Bi2RuNaO6 (P2_1/c, monoclinic)
functional: GGA-PBEsol
remark: not the ground state
net spin moment: 0.27 Bohr magnetons per atom

BiAgSr2 (Fm-3m, cubic), neutral H at an interstitial site (H_{i}), 32-atom cell, from the pure elements
functional: r²SCAN
ΔEf: 0.50 eV

Ba5O4 (I4/m, tetragonal), (101) surface plane, 9.3 Å film
functional: HSE
workfunction: 2.40 eV

AuNb2 (P4/nmm, tetragonal), (100) surface plane, 10.1 Å film
functional: HSE
theoretical Eg: 0.00 eV

Rh4Zr4Sb3As (P-43m, cubic)
functional: GGA-PBEsol
longitudinal sound velocity vl (polycrystalline): 5.368 km/s
vt (polycrystal): 2.823 km/s
Debye temperature (elastic): 347.0 K

CsLiPbSe2, (001) film, about 10 Å thick (on the ordered crystal's own axes), with K for the outermost Cs
functional: HSE
theoretical Eg: 2.09 eV

NbTaGa2Sr2O10 (P-1, triclinic)
functional: GGA-PBEsol
me*: 0.84 m0

Sn4Ge4SeTe7 (P1, triclinic), neutral Se on the Te site (Se_{Te}) (site 3 of 7), 32-atom cell
functional: HSE
theoretical widest band gap in the vicinity of the Fermi level: 0.531 eV
theoretical energy separation between the highest filled and lowest empty states: 0.531 eV

ZrSiC2 (P3m1, trigonal), substitutional Ta on the Zr site (Ta_{Zr}), 1 in 9
functional: r2SCAN-L
remark: doubtful
energy of substitution: 0.54 eV

VMoSb4 (Cm)
functional: LDA
average DOS within approximately ±0.4 eV of the Fermi level: 0.551 states/eV per atom

scheelite-type barium tungsten oxide
functional: HSE
theoretical widest band gap in the vicinity of the Fermi level: 6.423 eV
theoretical energy separation between the highest filled and lowest empty states: 6.423 eV

Ti3Ta2C5 (R-3m, rhombohedral), substitutional N on the C site (N_{C}) (next to 6 Ti), 1 in 20
functional: r2SCAN+SOC
remark: doubtful: it includes the strain energy of another functional's geometry
energy of substitution: -1.94 eV

Al3In4As4Sb3 (Imm2, orthorhombic), neutral As-site vacancy (V_{As}) (site 3 of 4), 28-atom cell, from the pure elements
functional: SevenNet-l3i5 (machine-learned potential)
ΔEf: 1.78 eV

BaRh2F12 (P-1)
functional: r2SCAN+D3(BJ)
lattice constant a: 4.872 Å
b-axis lattice constant: 4.933 Å
lattice constant c: 8.817 Å

FeMnAs (F-43m, cubic)
functional: r²SCAN
remark: doubtful; without LO-TO splitting
highest-frequency Γ mode without LO–TO splitting: 265 1/cm

ZrPdGe (P21/m), (010) surface, 5.9 Å film
functional: r2SCAN+SOC
workfunction: 4.24 eV

LiNbOsSn (F-43m), (110) surface, 11.1 Å film
functional: PET-MAD-S 1.6 (machine-learned potential)
surface formation energy: 1.55 J m⁻²

Pt2Sc2Mg (P4/mbm, tetragonal)
functional: GGA-PBEsol
remark: doubtful
average DOS within approximately ±0.2 eV of the Fermi level: 0.838 states/eV per atom

In2S2Se (C2/c, monoclinic), substitutional Pb on the In site (Pb_{In}), 1 in 12
functional: r²SCAN
energy of substitution: 1.37 eV

Mg2Cd3S5 (I-4m2), (100) surface, 8.2 Å film
functional: PET-OMat-S (machine-learned potential)
surface formation energy: 0.43 J m⁻²

HfWTeS3 (Cm, monoclinic)
functional: HSE
remark: doubtful: it includes the strain energy of another functional's geometry
enthalpy of formation: -0.84 eV/atom

Ta2Mo2SSe6I (Cm), far pair
functional: HSE06+D3(BJ)
remark: doubtful: it includes the strain energy of another functional's geometry
defect–defect interaction energy (negative if attractive): 0.175 eV

AlIn3P4 (R-3m, rhombohedral), (11-20) surface plane, 9.5 Å film
functional: r²SCAN
average DOS within approximately ±0.2 eV of the Fermi level: 0.269 states/eV per atom

Zn3SSe2 (Cc, monoclinic)
functional: HSE
theoretical Eg: 2.59 eV

BiV5Zr6C2 (R3m, rhombohedral), far pair
functional: optB88-vdW
average DOS within approximately ±0.4 eV of the Fermi level: 1.181 states/eV per atom

Sr2RbCsCl6 (Cmmm, orthorhombic)
functional: HSE
volume: 35.3 Å^3/atom

Al4Pt2Mn (R-3m, rhombohedral), neutral Mn on the Al site (Mn_{Al}) (11-fold site), 28-atom cell
functional: PBEsol+DMFT
largest persistent d-electron local moment in the paramagnet: 3.843 Bohr magnetons
instantaneous d-shell moment (maximum over sites): 3.946 Bohr magnetons

Mn2BaGe2 (I4/mmm, tetragonal)
functional: GGA-PBEsol
lattice constant a: 4.025 Å
lattice constant c: 12.45 Å
density: 6.464 g/cm³
mean nearest-neighbour distance: 2.591 Å
minimum nearest-neighbour distance: 2.394 Å
measured: a = 4.47, c = 10.99 Å

Zn9CaSr2 (C2/m, monoclinic), (100) surface plane, 9.0 Å film
functional: r²SCAN
mean nearest-neighbour distance: 2.710 Å
slab thickness between the outermost nuclei: 8.064 Å
minimum nearest-neighbour distance: 2.448 Å

L21 GaCo2Nb, (110) surface plane, 6.2 Å film
functional: GGA-PBEsol
surface formation energy: 2.19 J m⁻²

MoSSe (Pmma, orthorhombic)
functional: PBEsol+DMFT
largest persistent d-electron local moment in the paramagnet: 0.000 Bohr magnetons
instantaneous d-shell moment (maximum over sites): 1.744 Bohr magnetons

SmLaN2 (P4/mmm, tetragonal)
functional: LDA
remark: doubtful: it includes the strain energy of another functional's geometry
excess enthalpy over a mechanical mixture of Fm-3m SmN and Fm-3m LaN: 67.02 meV per atom